Computed values

| crystal | symmetry | case | functional | remark | result | expt. |
|---|---|---|---|---|---|---|
| Ta3MoO6 | R3 | -0.5% uniaxial strain along [0001] | PBEsol | - | lattice constant a 4.835 Å; lattice constant c 16.49 Å; density 10.97 g/cm³; mean distance to the nearest neighbour 2.085 Å; shortest distance from Mo to its first shell of neighbours 2.110 Å; longest distance from Mo to its first shell of neighbours 2.147 Å | - |
| Hf2AlN3 | Immm | at 12 GPa | r²SCAN | - | lattice constant a 3.000 Å; lattice constant b 4.374 Å; lattice constant c 9.289 Å; density 11.61 g/cm³; mean distance to the nearest neighbour 2.091 Å; mean distance from the Al site to its 6 nearest neighbours 2.079 Å | - |
| CrSr₃N₃ | P6₃/m | - | PBE | - | lattice constant a 7.822 Å; lattice constant c 5.243 Å; density 4.267 g/cm³; mean distance to the nearest neighbour 2.133 Å; shortest distance from Cr to its first shell of neighbours 1.726 Å; longest distance from Cr to its first shell of neighbours 1.726 Å | a = 7.724, c = 5.249 Å (single crystal, single-crystal X-ray diffraction) |
| Ga₂Hg₂NiGd | Cmcm | - | PBE+U | - | lattice constant a 4.390 Å; lattice constant b 15.96 Å; lattice constant c 6.960 Å | - |
| SnGeSi2O8 | Imm2 | +0.5% uniaxial strain along [010] | r²SCAN | - | lattice constant a 6.149 Å; lattice constant b 6.339 Å; lattice constant c 5.732 Å; density 5.581 g/cm³; mean distance to the nearest neighbour 1.802 Å; shortest distance from Ge to its first shell of neighbours 1.876 Å | - |
| Li2Mn3GaO8 | P2/c | - | PBE+U | - | lattice constant a 5.891 Å; lattice constant b 5.981 Å; lattice constant c 10.15 Å; β of the conventional cell 125.4 ° | - |
| LiNaB₂F₈ | Amm2 | - | PBEsol | - | lattice constant a 6.589 Å; lattice constant b 6.520 Å; lattice constant c 6.340 Å; density 2.482 g/cm³; mean distance to the nearest neighbour 1.533 Å | - |
| BaPd2PSb | P4mm | +2% biaxial strain in the (001) plane | PBE | - | lattice constant a 4.496 Å; lattice constant c 6.023 Å; density 6.859 g/cm³; mean distance to the nearest neighbour 2.717 Å; shortest distance from Sb to its first shell of neighbours 2.672 Å; longest distance from Sb to its first shell of neighbours 2.774 Å | - |
| ordered Hf₀.₂₅Ti₀.₇₅Se₂ | P4̄m2 | at 1 GPa | LDA | - | lattice constant a 4.391 Å; lattice constant c 12.71 Å; density 6.461 g/cm³; mean distance to the nearest neighbour 2.546 Å | - |
| stannite-type CoCu₂SiS₄ | - | - | PBE | not the ground state | lattice constant a 5.208 Å; lattice constant c 10.51 Å; density 3.988 g/cm³; mean distance to the nearest neighbour 2.220 Å | a = 5.27, c = 10.327 Å (stannite, 300 K), density 3.9764 g/cm³ (tetragonal, calculated from X-ray cell) |
| NiSi₃P₄ | I4̄2m | - | LDA | - | lattice constant a 5.141 Å; lattice constant c 10.31 Å; density 3.252 g/cm³; mean distance to the nearest neighbour 2.179 Å; shortest distance from Ni to its first shell of neighbours 2.129 Å; longest distance from Ni to its first shell of neighbours 2.129 Å | a = 5.155, c = 10.345 Å (tetragonal famatinite type, 300 K, powder XRD) |
| CrV₂Zn₂O₈ | Cmce | - | PBE+U | - | lattice constant a 6.004 Å; lattice constant b 11.83 Å; lattice constant c 8.456 Å | - |
| TiZrHf₂S₂Se₆ | Cm | +1.5% biaxial strain in the (100) plane | r2SCAN+D3(BJ) | - | lattice constant a 25.04 Å; lattice constant b 3.732 Å; lattice constant c 6.459 Å; density 5.887 g/cm³; mean distance to the nearest neighbour 2.593 Å; shortest distance from Hf to its first shell of neighbours 2.546 Å | - |
| Ta2W2Se7Te | P3m1 | - | PBE+D3(BJ) | - | lattice constant a 3.380 Å; lattice constant c 25.61 Å; density 9.239 g/cm³; mean distance to the nearest neighbour 2.582 Å | - |
| Bi2O2Te | I4/mmm | - | PBEsol | - | lattice constant a 3.969 Å; lattice constant c 12.62 Å; density 9.650 g/cm³; mean distance to the nearest neighbour 2.549 Å | a = 3.98, c = 12.7 Å (tetragonal layered) |
| tantalum pentoxide | Pmm2 | - | PBE | - | lattice constant a 3.866 Å; lattice constant b 7.416 Å; lattice constant c 6.231 Å; density 8.215 g/cm³; mean distance to the nearest neighbour 1.949 Å; shortest distance from O to its first shell of neighbours 1.929 Å | Ta2O5 (phase not stated): density 8.2 g/cm³ (printed as specific gravity) |
| IrTiO₄ | I4̄m2 | - | PBE | - | lattice constant a 3.862 Å; lattice constant c 9.849 Å; density 6.875 g/cm³; mean distance to the nearest neighbour 1.978 Å; shortest distance from Ir to its first shell of neighbours 1.981 Å; longest distance from Ir to its first shell of neighbours 2.049 Å | - |
| AlInAsSb | P3m1 | -3% uniaxial strain along [11-20] | LDA | - | lattice constant a 4.267 Å; lattice constant c 7.117 Å; density 5.117 g/cm³; mean distance to the nearest neighbour 2.575 Å; shortest distance from As to its first shell of neighbours 2.520 Å; longest distance from As to its first shell of neighbours 2.612 Å | - |
| InAuNiZr₂ | Cmmm | - | PBEsol | - | lattice constant a 10.26 Å; lattice constant b 10.59 Å; lattice constant c 3.375 Å; density 10.02 g/cm³; mean distance to the nearest neighbour 2.666 Å; shortest distance from In to its first shell of neighbours 2.866 Å | - |
| Cu₄CdMgSi₂Se₈ | Pm | +1% biaxial strain in the (001) plane | PBEsol | - | lattice constant a 6.568 Å; lattice constant b 8.036 Å; lattice constant c 6.681 Å; density 5.080 g/cm³; mean distance to the nearest neighbour 2.367 Å; shortest distance from Cd to its first shell of neighbours 2.629 Å | - |
| Zn₅Hg₂S₆Se | R3m | - | PBE | - | lattice constant a 3.965 Å; lattice constant c 69.20 Å; density 5.286 g/cm³; mean distance to the nearest neighbour 2.398 Å; shortest distance from Hg to its first shell of neighbours 2.537 Å; longest distance from Hg to its first shell of neighbours 2.640 Å | - |
| ordered Ge₀.₅Si₀.₅O₂ | Imm2 | - | PBE | - | lattice constant a 5.454 Å; lattice constant b 8.978 Å; lattice constant c 9.421 Å; density 2.371 g/cm³; mean distance to the nearest neighbour 1.648 Å | - |
| Cu₂CeGe₂ | I4/mmm | - | PBE | - | lattice constant a 4.164 Å; lattice constant c 10.21 Å; density 7.734 g/cm³; mean distance to the nearest neighbour 2.604 Å; shortest distance from Ce to its first shell of neighbours 3.200 Å; longest distance from Ce to its first shell of neighbours 3.295 Å | a = 4.17, c = 10.2 Å (X-ray powder diffraction) |
| Zn₃MgSe₂Te₂ | P3m1 | - | PBEsol | - | lattice constant a 4.180 Å; lattice constant c 27.65 Å; density 5.030 g/cm³; mean distance to the nearest neighbour 2.527 Å; shortest distance from Te to its first shell of neighbours 2.592 Å; longest distance from Te to its first shell of neighbours 2.788 Å | - |